First-principles data

- C₂H₂N₂S in Pnma, at 4 GPa: rVV10 V/N 11.2 Å³/atom
- Fe1 Ru4 Zr1 in F4̄3m: DFT-r2SCAN V/N 15.6 Å³/atom
- Xe in Im3̄m, at 1.5 GPa: HSE06+D3 V/N 52.0 Å³/atom
- As1 Au2 La1 Sb1 in P4/nmm: DFT-r2SCAN V/N 23.6 Å³/atom
- C₁₂H₈N₂Te₄ in P1̄: HSE06+D3(BJ) V/N 12.5 Å³/atom
- 1T''-VTe₂, +2% biaxial strain in the (010) plane: BEEF-vdW V/N 26.5 Å³/atom
- V3Pt4 in I4/mmm: DFT-r2SCAN V/N 14.6 Å³/atom
- 1T-PdSe₂: TM V/N 19.7 Å³/atom [measured: PdSe2 (Pbca): volume = 21.20 Å³/atom (diffraction)]